VGeO4 [I-4], neutral Ge vacancy (Vac_Ge), 30 atoms/cell
functional: HSE06 hybrid DFT
remark: doubtful
calculated largest energy gap near the Fermi level: 3.031 eV

Nb2Mg3O8 [C2/m]
functional: DSH
calculated largest energy gap near the Fermi level: 7.661 eV
calculated energy gap between occupied and unoccupied states: 7.661 eV

InSiTe3, ultrathin sheet
functional: HISS
calculated largest energy gap near the Fermi level: 1.705 eV
calculated energy gap between occupied and unoccupied states: 1.705 eV

InNbO4 [P2/c], Re substituting for Nb, 1 in 4
functional: HSE12s
remark: doubtful
calculated largest energy gap near the Fermi level: 2.080 eV

15R-ZnS, substitutional Ag impurity at the Zn site (Ag_Zn) (site 4 of 5), on 1 of 15 sublattice sites
functional: GGA-PBEsol
calculated largest energy gap near the Fermi level: 1.819 eV
calculated energy gap between occupied and unoccupied states: 0.000 eV
measured: undoped ZnS (phase not stated): band gap = 3.66 eV (direct, bulk)

orthorhombic MgSiN2 [Pna21], substitutional Cd impurity at the Mg site (Cd_Mg), on 1 of 8 sublattice sites
functional: HSE06 hybrid DFT
calculated largest energy gap near the Fermi level: 4.853 eV
calculated energy gap between occupied and unoccupied states: 4.853 eV
measured: undoped MgSiN2 (wurtzite-type superstructure, orthorhombic, Pna21): band gap = 5.6 eV (powder, X-ray absorption and emission spectroscopy)

TeS [P1], substitutional N impurity at the S site (N_S) (site 3 of 3), on 1 of 12 sublattice sites
functional: HSE06 hybrid DFT
remark: doubtful: a missing or small moment may come from starting with too little spin, or none
calculated largest energy gap near the Fermi level: 0.762 eV
calculated energy gap between occupied and unoccupied states: 0.000 eV
cell spin magnetic moment: 0.000 μ_B
largest local spin magnetic moment μ_spin: 0.000 μ_B

Sr3Mn2O7 [I4/mmm]
functional: HSE06 hybrid DFT
remark: not the ground state
calculated largest energy gap near the Fermi level: 0.847 eV
calculated energy gap between occupied and unoccupied states: 0.847 eV
largest local spin magnetic moment μ_spin: 2.668 μ_B

Rb2LiAlH6 [Fm-3m], Cs substituting for Rb, 1 in 8
functional: HSE06 hybrid DFT
calculated largest energy gap near the Fermi level: 3.279 eV
calculated energy gap between occupied and unoccupied states: 3.279 eV

Ga7N2P2As3 [P1], neutral P-on-N antisite (site 1 of 2), 28-atom cell
functional: DD-RSH-CAM
calculated largest energy gap near the Fermi level: 1.305 eV
calculated energy gap between occupied and unoccupied states: 1.305 eV

Li2MnTeO6 [C2]
functional: mBEEF
calculated largest energy gap near the Fermi level: 2.088 eV
calculated energy gap between occupied and unoccupied states: 2.088 eV

M-type TaLuO4, substitutional Pt impurity at the Ta site (Pt_Ta), on 1 of 4 sublattice sites
functional: RS-DDH
calculated largest energy gap near the Fermi level: 1.869 eV
calculated energy gap between occupied and unoccupied states: 1.844 eV
cell spin magnetic moment: 1 μ_B
largest local spin magnetic moment μ_spin: 0.417 μ_B